{"formula": "Ga3Ge2", "sg": "P4/mbm", "xc": "PBE", "near-Fermi-level density of states (DOS, window half-width ≈ 0.2 eV) [states/eV per atom]": 0.480}
{"formula": "tantalum niobium nitride TaNb5N6", "sg": "No. 189", "case": "biaxial ε_∥ = -0.8%, (0001) plane", "xc": "revPBE", "V/N [Å³ per atom]": 10.8}
{"formula": "BP2Sb", "sg": "No. 164", "xc": "r²SCAN+rVV10", "V/N [Å³ per atom]": 18.2}
{"formula": "Cu2O", "sg": "Pn-3m", "xc": "PBEsol", "lowest Γ-point phonon frequency excluding acoustic modes (imaginary reported as negative) [cm-1]": 64.74}
{"formula": "stishovite (O2Si)", "experimental value": "C33 = 776 GPa (stishovite (rutile structure), 298 K), C44 = 252 GPa (stishovite (rutile structure), 298 K), Poisson's ratio = 0.204 (ultrasonic sound velocities), longitudinal speed of sound = 11.92 km/s (stishovite, 300 K), transverse speed of sound = 7.12 km/s (stishovite, polycrystal, 298 K, ultrasonic interferometry), Debye temperature = 1152 K (stishovite, 298 K)", "xc": "PBE", "C33 [GPa]": 691.4, "C44 [GPa]": 229.0, "ν (Hill average)": 0.201, "longitudinal wave speed c_L in a polycrystal [km/s]": 11.42, "transverse sound velocity v_t of the polycrystalline aggregate [km/s]": 6.984, "θ_D^el [K]": 1146}
{"formula": "Ge3N8Si3", "sg": "No. 174", "case": "biaxial ε_∥ = +1.5%, (0001) plane", "xc": "MS2", "calculated E_gap [eV]": 2.99}
{"formula": "Fe2PtNi intermetallic", "sg": "No. 47", "case": "biaxial ε_∥ = +0.8%, (010) plane", "xc": "LAK", "calculated E_gap [eV]": 0.00}
{"formula": "hexagonal GaP", "case": "biaxial ε_∥ = +1.5%, (0001) plane", "experimental value": "GaP (P63mc): a = 3.839, c = 6.34 Å (nanostructure, powder X-ray diffraction); unstrained GaP (zincblende, F-43m): density = 4138 kg/m³ (298 K)", "xc": "PBE", "cell parameter a [Å]": 3.939, "c [Å]": 6.361, "density [g/cm^3]": 3.914, "average nearest-neighbour interatomic distance [Å]": 2.396, "shortest bond length from Ga to its first coordination sphere [Å]": 2.396, "maximum first-shell bond length around gallium [Å]": 2.406}
{"formula": "SSe3Sn2", "sg": "No. 156", "case": "biaxial ε_∥ = -2.25%, (0001) plane", "xc": "HSE06@PBE", "calculated E_gap [eV]": 1.04}
{"formula": "CaHMgN", "sg": "No. 109", "case": "biaxial ε_∥ = -1.5%, (100) plane", "xc": "PBE", "total energy per atom referenced to zero strain [meV atom⁻¹]": 2.927, "mean biaxial stress (tension positive) [GPa]": -2.361}
{"formula": "HfS3SeZr", "sg": "No. 156", "case": "[0001] axis strained uniaxially by +1%", "xc": "GW (G₀W₀@PBE)", "calculated E_g (direct) [eV]": 2.056}
{"formula": "CoF3", "sg": "R-3c", "case": "+1.8% shear strain between [11-20] and [0001]", "xc": "PBEsol", "net magnetic moment μ [μB/atom]": 0.51}
{"formula": "HfZrO4", "sg": "Cmmm", "xc": "PET-OMat-S (machine-learned potential)", "V/N [Å³ per atom]": 12.9}
{"formula": "tungsten molybdenum silicide W2MoSi6", "sg": "No. 69", "case": "[001] axis strained uniaxially by +0.75%", "xc": "PBEsol", "maximum first-shell bond length around molybdenum [Å]": 2.617, "avg. transverse strain ε_T [%]": -0.101}
{"formula": "GaInSSe", "case": "two-dimensional (2D) nanosheet", "xc": "PBE", "remark": "doubtful", "ionization energy [eV]": 5.95}
{"formula": "AgAuCu2Sn4 intermetallic", "sg": "No. 156", "xc": "PBE", "near-Fermi-level density of states (DOS, window half-width ≈ 0.2 eV) [states/eV per atom]": 0.374}